Simulation summary

PBE0-1/3+SOC run on rhombohedral LiIBr2 (space group #166) finished: theoretical smallest direct gap = 2.995 eV
HSE12 run on MgHg3S4 (space group R3m) finished: theoretical smallest direct gap = 1.243 eV
HSE06+D3 run on orthorhombic N (space group #71) finished: theoretical smallest direct gap = 9.728 eV, median energy of the optical transitions = 13.89 eV; vs measured: N2 (Pa-3): optical gap 8.5 eV (film, 6 K, VUV absorption)
HSE06 hybrid DFT run on MgGa2SnN4 (space group Pmm2), on the lattice of MgSc2SnN4 finished: theoretical smallest direct gap = 1.316 eV
evGW0@r²SCAN run on trigonal Zn5CdSe2Te4 (space group #156) finished: theoretical smallest direct gap = 1.513 eV
GW (G₀W₀@PBEsol) run on rhombohedral Cd4PbTe5 (space group #160) finished: theoretical smallest direct gap = 1.414 eV
DSH run on Na3TeF (space group Pm-3m) finished: theoretical smallest direct gap = 4.212 eV
SCAN+rVV10 run on tetragonal TiZnCu2Se4 (space group #121) finished: theoretical smallest direct gap = 0.753 eV
HSE06+D3 run on triclinic CH3N3O2Se (space group #2), at the lattice parameters of CH3N3O2S finished: theoretical smallest direct gap = 5.189 eV
HSE06 hybrid DFT run on chalcopyrite GaCuTe2 (space group #122) finished: theoretical smallest direct gap = 1.315 eV; vs measured: band gap 1.24 eV (300 K, p-type)
HSE06+D3(BJ) run on tetragonal Bi2CuAuO2S2 (space group #115) finished: theoretical smallest direct gap = 1.514 eV
optB88-vdW run on monoclinic Zr2SOH2Br2 (space group #6) finished: theoretical smallest direct gap = 2.563 eV
TASK run on tetragonal Na2BeF4 (space group #121) finished: theoretical smallest direct gap = 11.46 eV
r²SCAN0 run on monoclinic Pb3Cd3Se2Te4 (space group #8) finished: theoretical smallest direct gap = 2.474 eV
HSE06 hybrid DFT run on LiAg2InCl6 (space group R3) finished: theoretical smallest direct gap = 3.651 eV
HSEsol run on orthorhombic Al3In5PSb7 (space group #25) finished: theoretical smallest direct gap = 0.555 eV